{"formula": "cubic strontium dichloride", "xc": "HSE06+D3", "c33 [GPa]": 76.8, "c44 [GPa]": 10.6, "c66 [GPa]": 10.6, "measured": "C44 9.72 GPa"}
{"formula": "rhombohedral Fe2LuO4", "sg": "#166", "xc": "HSE06", "enthalpy of formation [eV/atom]": -2.36}
{"formula": "β-germanium disulphide", "xc": "PBE", "remark": "it relaxed far from the starting structure", "a [Å]": 6.882, "b lattice parameter [Å]": 16.602, "lattice parameter c [Å]": 13.352, "∠(a, c) [deg]": 91.58, "measured": "a = 6.695, b = 16.037, c = 11.423 Å (monoclinic layered, single crystal, 300 K, single-crystal X-ray diffraction, on the paper's own axes)"}
{"formula": "rock-salt SrTe", "sg": "Fm-3m", "xc": "optB88-vdW", "shear modulus (isotropic average) [GPa]": 22.1, "isotropic Young's modulus [GPa]": 54.8, "isotropic Poisson ratio ν": 0.241, "c11 [GPa]": 85.4, "c12 [GPa]": 10.3, "c13 [GPa]": 10.3}
{"formula": "ottemannite ditin trisulfide", "xc": "revPBE", "remark": "it relaxed far from the starting structure", "a [Å]": 10.732, "b lattice parameter [Å]": 3.778, "lattice parameter c [Å]": 18.973, "measured": "a = 8.864, b = 3.747, c = 14.02 Å (diffraction, on the paper's own axes)"}
{"formula": "β-SrCN2", "sg": "R-3m", "xc": "HSEsol", "theoretical smallest direct band-gap energy Eg,dir [eV]": 5.33}
{"formula": "wurtzite cadmium(II) selenide", "case": "on the r2SCAN+rVV10 structure", "xc": "r²SCAN+rVV10 with independent particles and HSE06's gap, where absorption reaches 1 per μm", "theoretical Eg^opt [eV]": 1.62, "measured": "band gap 1.7 eV (bulk)"}
{"formula": "Nowotny–Juza lithium zinc nitride", "case": "on the r2SCAN structure", "xc": "G0W0 from r²SCAN", "theoretical Eg [eV]": 2.00, "measured": "band gap 1.91 eV (at an unstated temperature)"}